DFT results

At the HSE06 level, orthorhombic B$_{5}$N$_{2}$As$_{3}$ (space group Imm2) shows a calculated band gap of 0.74 eV. According to HSE06, Bi2PS (space group R-3m) (on the lattice of Bi2AsS) has a calculated band gap of 0.00 eV. At the HSE06 level, CuGa2AsS2 (space group I-4m2) (-2% uniaxial strain along [100]) shows a calculated band gap of 1.14 eV. According to MS2, cubic AlLiGe (space group F-43m) has a calculated band gap of 0.23 eV. At the DD-RSH-CAM level, CaMg2P2 (space group P-3m1) shows a calculated band gap of 2.21 eV. At the GW (G0W0 from r2SCAN) level, trigonal ordered Ga$_{0.625}$Al$_{0.375}$N (space group P3m1) shows a calculated band gap of 4.03 eV. At the SCAN0 level, trigonal LaLiS$_{2}$ (space group P-3m1) shows a calculated band gap of 4.04 eV. Experiment gives unstrained SiC (2H, P63mc) a band gap of 3.2 eV. According to HSE03, 2H-silicon carbide (space group P6$_{3}$mc) (uniaxial strain ∥ [1-100]: +2.4%, transverse dimensions constant) has a calculated band gap of 2.98 eV. At the HISS level, hexagonal Al$_{6}$ZrTi$_{2}$ (space group P6/mmm) shows a calculated band gap of 0.00 eV. At the HSE06 level, tetragonal Al$_{3}$CuFe$_{2}$ (space group P4/mmm) shows a calculated band gap of 0.00 eV. According to LDA, tetragonal TlNa$_{2}$PSe$_{4}$ (space group I-42m) has a calculated band gap of 1.67 eV. According to DSH, tetragonal CdZnGeSe$_{4}$ (space group I-4) has a calculated band gap of 2.94 eV. At the HSEsol+SOC level, tetragonal PdTa$_{2}$ (space group P4/nmm) (applied [001]–[100] shear of +0.75%) shows a calculated band gap of 0.00 eV. At the PBEsol level, monoclinic Sr$_{4}$GeSeI$_{2}$ (space group P2/m) shows a calculated band gap of 0.00 eV. According to evGW0@r2SCAN, monoclinic GaAl$_{2}$As$_{2}$Bi (space group Cm) (keeping the GaAl$_{2}$As$_{2}$Sb lattice) has a calculated band gap of 1.35 eV. At the LDA level, trigonal ordered Ga$_{0.375}$Al$_{0.625}$As (space group P3m1) shows a calculated band gap of 0.77 eV. As measured, WP2 (Cmc21) has a band gap of 0 eV (a metal, no gap). According to HSE06, monoclinic tungsten diphosphide has a calculated band gap of 0.00 eV. According to LDA, orthorhombic TiKF$_{5}$ (space group Immm) (keeping the KZrF$_{5}$ lattice) has a calculated band gap of 4.26 eV. According to HSE06, monoclinic GaSmSe$_{2}$ (space group Pm) has a calculated band gap of 0.00 eV. At the r2SCAN+rVV10+SOC level, orthorhombic Sn$_{4}$SrSe$_{2}$S$_{3}$ (space group Immm) (remark: doubtful: the gap is so narrow that the bands may be crossed or inverted) shows a calculated band gap of 0.14 eV. According to vdW-DF2, rhombohedral TlBa$_{2}$RbI$_{6}$ (space group R3) has a calculated band gap of 3.59 eV. At the PBEsol level, monoclinic AuAgBa$_{2}$Sb$_{2}$ (space group Pc) (+0.5% [100] uniaxial strain) shows a calculated band gap of 0.00 eV. According to HSE06, tetragonal Sr$_{2}$OPo (space group P4/nmm) (applied [001]–[110] shear of +1.5%) has a calculated band gap of 2.63 eV. At the HSE06 level, trigonal NiSrTeO$_{6}$ (space group P312) ((0001) in-plane biaxial strain of +3.6%) shows a calculated band gap of 2.87 eV.